With spline MEAM (force field), we obtain for Mo (under 3 GPa) a mean atomic volume of 16 Å³/atom. Measurements on Mo (Im-3m) at ambient pressure find a volume of 15.59 Å³/atom (diffraction).